B2 ruthenium aluminide (Pm3̄m) (-0.75% isotropic strain within the (110) plane) was studied in GGA-PBEsol, where its atomic volume equals 13.0 Å³ per atom. Experimentally, unstrained RuAl (Pm-3m) has a volume of 13.39 Å³/atom (diffraction).
Ba₄SeS₂Te (Pmmm) (uniaxial [001] strain of +1%) was studied in r²SCAN, where its atomic volume equals 37.1 Å³ per atom.
LuNi3Cu2 (P6/mmm) was studied in HISS+SOC, where its atomic volume equals 13.5 Å³ per atom.
Within MACE-MPA-0 (machine-learned potential), Pt₄Ir (I4/m) (uniaxial [110] strain of -2%) is found to have an atomic volume of 15.3 Å³ per atom.
Ir5In (P-62m) was studied in LDA, where its atomic volume equals 14.8 Å³ per atom.
AuCOBr (Pmmn) was studied in rVV10, where its atomic volume equals 24.3 Å³ per atom.
Ti₂HfScSb₂ (I4mm) was studied in r²SCAN, where its atomic volume equals 20.5 Å³ per atom.
GaInPAs (Pmm2) was studied in LDA, where its atomic volume equals 23.4 Å³ per atom.
B19 MoIr (Pmma) (-1% biaxial strain in the (001) plane) was studied in HSE, where its atomic volume equals 14.3 Å³ per atom. Experiment gives unstrained MoIr (Pmma) a volume of 14.64 Å³/atom (diffraction).
Within SG4, ordered In₀.₂Ga₀.₈P (R3m) (uniaxial [0001] strain of +2%) is found to have an atomic volume of 21.2 Å³ per atom.
Within HSE, ZnHg₂SeTe₂ (Imm2) (uniaxial [100] strain of -3.6%) is found to have an atomic volume of 30.6 Å³ per atom.
BiCuSeTe (R-3m) was studied in MACE-MPA-0 (machine-learned potential), where its atomic volume equals 28.2 Å³ per atom.
Within PET-MAD-S 1.6 (machine-learned potential), TlHCl₂ (R3̄m) is found to have an atomic volume of 32.5 Å³ per atom.
Pd₆Ti₂ZrMg₃ (Immm) was studied in GGA-PBEsol, where its atomic volume equals 15.9 Å³ per atom.
Within SCAN+rVV10, SnAg₂SrSi (I4mm) is found to have an atomic volume of 22.2 Å³ per atom.
Within PET-OMat-S+D3(BJ) (machine-learned potential), AgNa₂Cl₃ (Immm) (-1% isotropic strain within the (001) plane) is found to have an atomic volume of 21.2 Å³ per atom.
Within Stillinger-Weber (force field), CdZn4Se2Te3 (R3m) is found to have an atomic volume of 27.1 Å³ per atom.
Within vdW-DF-cx, TiYSi (P4/nmm) is found to have an atomic volume of 20.1 Å³ per atom.
Within r²SCAN, Zn₃S₂Se (I4̄m2) (-0.5% isotropic strain within the (100) plane) is found to have an atomic volume of 20.4 Å³ per atom.
Within GGA-PBEsol, cadmium(II) oxide (CdO) (P6₃/m) is found to have an atomic volume of 19.4 Å³ per atom. Experimentally, CdO (Fm-3m) has a volume of 12.94 Å³/atom (diffraction).
Within PET-MAD-S 1.6+D3(BJ) (machine-learned potential), ordered Al₀.₅Ga₀.₅Te (Cm) is found to have an atomic volume of 31.0 Å³ per atom.
Within GGA-PBEsol, D019 Co₃Mo (P6₃/mmc) is found to have an atomic volume of 11.1 Å³ per atom. Experiment gives it a volume of 11.69 Å³/atom (diffraction).
CdZn4SSe4 (I-4m2) was studied in r²SCAN+rVV10, where its atomic volume equals 22.9 Å³ per atom.
Within r²SCAN, MgCdSSe (R3m) is found to have an atomic volume of 25.7 Å³ per atom.